crystal & symmetry & functional & remark & result & lab value \\
\hline
VFe$_{3}$Al$_{4}$ & #139 & DFT-r2SCAN & - & highest magnetic moment on any atom 2.62 Bohr magnetons; μ$_{0M}$ 0.00 T; unsigned degree of spin polarisation at E$_{F}$ 0.00 % & - \\
YMgCo$_{4}$ & #216 & DFT-r2SCAN & - & highest magnetic moment on any atom 1.72 Bohr magnetons; μ$_{0M}$ 0.75 T; unsigned degree of spin polarisation at E$_{F}$ 65 %; energy change from FM to the most stable non-FM ordering 64 meV per magnetic atom & ordered moment = 1 μB (for Co, spontaneous magnetization per Co atom) \\
Mn$_{3}$CoSi$_{4}$ & #146 & DFT-r2SCAN & - & highest magnetic moment on any atom 2.10 Bohr magnetons; μ$_{0M}$ 0.79 T; unsigned degree of spin polarisation at E$_{F}$ 58 %; energy change from FM to the most stable non-FM ordering 34 meV per magnetic atom & - \\
Rb$_{13}$Fe$_{17}$O$_{32}$ & #1 & r2SCAN+U & - & highest magnetic moment on any atom 3.67 Bohr magnetons; μ$_{0M}$ 0.05 T; energy change from FM to the most stable non-FM ordering -296 meV per magnetic atom & - \\
Fe$_{5}$CoGeP$_{2}$ & #6 & DFT-r2SCAN & the magnetic order is undecided & highest magnetic moment on any atom 2.58 Bohr magnetons; μ$_{0M}$ 1.26 T; unsigned degree of spin polarisation at E$_{F}$ 39 %; energy change from FM to the most stable non-FM ordering 3 meV per magnetic atom & - \\
Mn$_{2}$Co$_{3}$Al & #194 & DFT-r2SCAN & - & highest magnetic moment on any atom 3.80 Bohr magnetons; μ$_{0M}$ 1.92 T; unsigned degree of spin polarisation at E$_{F}$ 15 %; energy change from FM to the most stable non-FM ordering 67 meV per magnetic atom & - \\
AgCu$_{2}$PO$_{4}$ & #2 & r2SCAN+rVV10 & the magnetic order is undecided & highest magnetic moment on any atom 0.70 Bohr magnetons; μ$_{0M}$ 0.00 T; unsigned degree of spin polarisation at E$_{F}$ 0.00 %; energy change from FM to the most stable non-FM ordering -11 meV per magnetic atom & - \\
LiMnP & #189 & DFT-r2SCAN & - & highest magnetic moment on any atom 4.07 Bohr magnetons; μ$_{0M}$ 0.00 T; energy change from FM to the most stable non-FM ordering -260 meV per magnetic atom & - \\
Sr$_{2}$Co$_{2}$ScN$_{3}$ & #10 & DFT-r2SCAN & - & highest magnetic moment on any atom 1.43 Bohr magnetons; μ$_{0M}$ 0.00 T & - \\
MnSi$_{2}$Bi & #2 & r2SCAN+rVV10 & - & highest magnetic moment on any atom 1.32 Bohr magnetons; μ$_{0M}$ 0.00 T; unsigned degree of spin polarisation at E$_{F}$ 0.00 % & - \\
CrFe$_{3}$B$_{3}$ & #62 & DFT-r2SCAN & - & highest magnetic moment on any atom 2.39 Bohr magnetons; μ$_{0M}$ 1.52 T; unsigned degree of spin polarisation at E$_{F}$ 18 %; energy change from FM to the most stable non-FM ordering 48 meV per magnetic atom & - \\
Co$_{3}$NiPt$_{5}$ & #107 & DFT-r2SCAN & - & highest magnetic moment on any atom 2.23 Bohr magnetons; μ$_{0M}$ 0.86 T; unsigned degree of spin polarisation at E$_{F}$ 63 %; energy change from FM to the most stable non-FM ordering 8 meV per magnetic atom & - \\